DFT (PBE) run on lithium aluminum disulfide (space group P3m1), (11-20) surface plane, slab thickness = 7.5 Å finished: E_vac − E_VBM = 6.3 eV
rSCAN run on wurtzite indium mononitride, (10-10) surface plane, slab thickness = 12.4 Å finished: E_vac − E_VBM = 5.4 eV
DFT (PBEsol) run on Mg5ZnO6 (space group C2/m), (100) surface plane, slab thickness = 19.0 Å finished: E_vac − E_VBM = 5.0 eV
PBE+D3(BJ) run on molybdenum sulfoselenide (space group C2/m), free-standing 2D crystal, 1-layer slab finished: E_vac − E_VBM = 5.5 eV
r2SCAN+D4 run on Al5P2As3 (space group I-4m2), (100) surface, 7.9 Å film finished: E_vac − E_VBM = 5.7 eV
DFT (PBE) run on Al3P2As (space group I-4m2), (100) surface, 7.9 Å film finished: E_vac − E_VBM = 5.6 eV
DFT (PBEsol) run on cuprite (dicopper oxide), (111) surface plane, slab thickness = 7.5 Å finished: E_vac − E_VBM = 4.9 eV [experimental value: ionisation energy = 5.54 eV (cuprite, simple cubic, (111) face, 300 K, photoemission with 6 eV laser light)]
DFT (PBE) run on MgCdZnO3 (space group P3m1), (11-20) surface, 10.1 Å film finished: E_vac − E_VBM = 5.5 eV
DFT-LDA run on zinc-blende ZnO, (110) surface plane, slab thickness = 8.1 Å finished: E_vac − E_VBM = 6.3 eV [experimental value: ZnO (P63mc): ionisation energy = 8 eV (approximate)]
PW91 run on α-NaFeO2-type SrHfN2, (11-20) surface plane, slab thickness = 6.6 Å finished: E_vac − E_VBM = 2.2 eV
vdW-DF2 run on BAs (space group P-6m2), sheet, 2 layers (remark: doubtful) finished: E_vac − E_VBM = 5.2 eV
HSEsol run on ScAlN2 (space group P4/mmm), (110) surface, 8.6 Å film finished: E_vac − E_VBM = 4.3 eV
DFT (PBEsol) run on PtSeTe (space group P3m1), (11-20) surface plane, slab thickness = 3.9 Å finished: E_vac − E_VBM = 4.2 eV
DFT (PBEsol) run on BiSb3Se2Te4 (space group Cm), (010) surface, 4.2 Å film finished: E_vac − E_VBM = 4.8 eV
DFT (PBEsol) run on ZB indium monophosphide, (110) surface plane, slab thickness = 4.2 Å finished: E_vac − E_VBM = 5.4 eV [experimental value: ionisation energy = 5.69 eV ((110) face, photoelectric threshold)]
PBE+D3(BJ) run on In2AlAs3 (space group P3m1), (11-20) surface plane, slab thickness = 4.3 Å finished: E_vac − E_VBM = 5.2 eV